Simulation summary

Compound & Symmetry & Case & Theory & Remark & Result & observed \\
\hline
CFe$_4$SnTi$_2$ & P4/mmm & - & GGA-PBE & doubtful & density of electronic states g(E) within roughly 0.2 eV on either side of the Fermi level 0.302 states/eV per atom & - \\
O$_4$RuV & Cmmm & - & GGA-PBEsol & - & density of electronic states g(E) within roughly 0.2 eV on either side of the Fermi level 0.594 states/eV per atom & - \\
face-centered cubic thallium & - & - & DFT-LDA & - & density of electronic states g(E) within roughly 0.2 eV on either side of the Fermi level 0.541 states/eV per atom; direction-averaged Drude plasma frequency 9.426 eV; mean ρ$_0$ × λ over crystal directions 7.752 10⁻¹⁶ Ω m² & - \\
cobalt monoboride (CoB) & Pnma & +2% uniaxial strain parallel to [100] & DFT-LDA & doubtful & density of electronic states g(E) within roughly 0.2 eV on either side of the Fermi level 0.227 states/eV per atom & - \\
copper indium oxide (CuInO$_2$) & P4mm & - & DFT-LDA & - & density of electronic states g(E) within roughly 0.2 eV on either side of the Fermi level 0.286 states/eV per atom; average v$_F$ 5.841 10⁵ m/s & - \\
In$_2$Pt$_3$Zn$_3$ & Pmm2 & - & r2SCAN+rVV10 & - & density of electronic states g(E) within roughly 0.2 eV on either side of the Fermi level 0.289 states/eV per atom & - \\
α-cobalt & P6$_3$/mmc & - & GGA-PBE & - & density of electronic states g(E) within roughly 0.2 eV on either side of the Fermi level 0.870 states/eV per atom; average v$_F$ 3.703 10⁵ m/s; electron spin polarization in an energy window around E$_F$ -66.31 %; maximum spin magnetic moment on a single atom 1.627 μ_B & ordered moment = 1.71 μB (powder, for Co) \\
C$_4$Hf$_3$Zr & Cmmm & +1.5% uniaxial strain parallel to [100] & rev-vdW-DF2 & - & density of electronic states g(E) within roughly 0.2 eV on either side of the Fermi level 0.138 states/eV per atom & - \\